Calculated properties

We ran DFT (PBE) on CuAlCr4S8 [F-43m] (+1.5% biaxial strain in the (001) plane, other dimensions held) (remark: without LO-TO splitting) and found that its highest-frequency Γ mode without LO–TO splitting is 377 1/cm.

We ran DFT (PBEsol) on tetragonal TaRuNiAl [No. 99] (remark: without LO-TO splitting) and found that its highest-frequency Γ mode without LO–TO splitting is 332 1/cm.

When β-PbO2 [P42/mnm] is calculated with DFT (PBE) (remark: without LO-TO splitting), the highest-frequency Γ mode without LO–TO splitting is 579 1/cm. Experimentally, it has a highest zone-centre phonon of 653 cm⁻¹ (Raman).

We ran MACE-MPA-0 (machine-learned potential) on cubic Al2NiCu [No. 225] (remark: without LO-TO splitting) and found that its highest-frequency Γ mode without LO–TO splitting is 318 1/cm.